Calculated properties

monoclinic aluminum chloride AlCl₃ (C2/m, monoclinic), -2% biaxial strain in the (001) plane
functional: HSE06
calculated minimum vertical band gap: 6.648 eV

La3AgSiS7 (P63), -1% biaxial strain in the (0001) plane
functional: HSE06
calculated minimum vertical band gap: 3.127 eV

ScGaO3 (R32), at 16 GPa
functional: PBE
calculated minimum vertical band gap: 4.174 eV

Al2TeSe (R3m)
functional: LDA (VWN)
calculated minimum vertical band gap: 1.125 eV

monoclinic gallium aluminum nitride Ga₂AlN₃ (C2/m, monoclinic)
functional: HSEsol
calculated minimum vertical band gap: 2.158 eV
measured: Ga2AlN3 (alloy, P63mc): band gap 4.09 eV (film, photoluminescence peak)

rhombohedral silver tantalum niobium oxide Ag₂TaNbO₆ (R3, rhombohedral), at 6 GPa
functional: PBE0
calculated minimum vertical band gap: 3.647 eV

4H-ZnSe (P6₃mc, hexagonal)
functional: HSE06@PBE
calculated minimum vertical band gap: 2.410 eV
measured: ZnSe (F-43m): band gap 2.82 eV

trigonal cadmium zinc sulfide CdZn₂S₃ (P3m1, trigonal), -1.2% biaxial strain in the (0001) plane
functional: r2SCAN
calculated minimum vertical band gap: 1.790 eV